Task: estimate the PBE result for tetragonal CaMgNb2P4 (space group P4/mmm, #123) (remark: doubtful).
Answer: electronic DOS in a window of about ±0.2 eV centered on the Fermi energy 0.357 states/eV per atom

Task: estimate the SevenNet-l3i5 (machine-learned potential) result for AlB4N4As (space group Cm) (remark: doubtful: it includes the strain energy of another functional's geometry).
Answer: formation energy from the elements -0.7 eV atom⁻¹

Task: estimate the PBE result for trigonal ordered HgS0.5Se0.5 (space group P3m1, #156).
Answer: softest optical mode frequency at q = 0 (negative if unstable) 21.56 1/cm

Q: What does PBE give for cubic RbGeBr3 (space group Pm-3m)?
A: The mass density is 3.834 g/cm³, the nearest-neighbor distance averaged over all atoms is 3.013 Å, the a-axis length is 5.564 Å and the average distance from the Ge site to its 6 nearest neighbors is 2.782 Å.

Q: What does PBE give for WC-type CCr (space group P-6m2, #187) (biaxially strained by -3% in the (0001) plane, cell otherwise fixed)?
A: The electronic DOS in a window of about ±0.2 eV centered on the Fermi energy is 0.297 states/eV per atom, the average band velocity magnitude at E_F is 3.948 10⁵ m/s, the strain energy E_s is 38.25 meV atom⁻¹ and the mean biaxial stress (tension positive) is -26.51 GPa.

Q: What does GW (G0W0@PBE) give for tetragonal ordered Mg0.5Zn0.5O (space group P-4m2, #115) (ε_biax = -0.75% in the (001) plane)?
A: The calculated bandgap is 3.6 eV.
In the lab, Mg0.5Zn0.5O (alloy) shows a band gap of 4.5 eV (film).

Task: estimate the MACE-MPA-0 (machine-learned potential) result for Bi4O4SeTe (space group C2/m) (+3% uniaxial strain along [001]).
Answer: average volume per atom 20 Å3/atom

Q: What does PBE give for double perovskite Ba2FeMoO6?
A: The average volume per atom is 14 Å3/atom.
When it is measured, the volume is 13.13 Å³/atom (diffraction).

Q: What does PBEsol give for HfIr2NiSi4 (space group Pm) (-0.8% biaxial strain in the (010) plane)?
A: The electronic DOS in a window of about ±0.2 eV centered on the Fermi energy is 0.506 states/eV per atom.

Task: estimate the optB86b-vdW result for Co4TiZrSi4 (space group C2/m) (remark: doubtful: it includes the strain energy of another functional's geometry).
Answer: formation energy from the elements -0.7 eV atom⁻¹

Task: estimate the PBE result for tetragonal AsGaIn2P2 (space group I-4m2, #119) (remark: doubtful: it includes the strain energy of another functional's geometry).
Answer: formation energy from the elements -0.3 eV atom⁻¹

Q: What does PBE give for TiSiO4 (space group Cmmm) (+1.6% biaxial strain in the (001) plane, other dimensions held) (remark: doubtful)?
A: The one-third of the trace of the high-frequency dielectric tensor is 5.810.

Task: estimate the PBEsol result for tetragonal N11Si6Y3 (space group P4bm, #100) (ε_biax = -0.75% in the (110) plane).
Answer: calculated bandgap 3.0 eV

Q: What does PBE+D3 give for β-N4Si3 (ε_biax = -0.75% in the (0001) plane)?
A: The average volume per atom is 10 Å3/atom.
Experiment gives unstrained N4Si3 (P63/m) a volume of 10.39 Å³/atom (150 K, diffraction).

Task: estimate the vdW-DF-cx result for CaCl2-type Br2Ca (ε_biax = +1.2% in the (100) plane).
Answer: calculated bandgap 4.5 eV

Task: estimate the PBEsol result for Sc4VN5 (space group R-3m).
Answer: average volume per atom 11 Å3/atom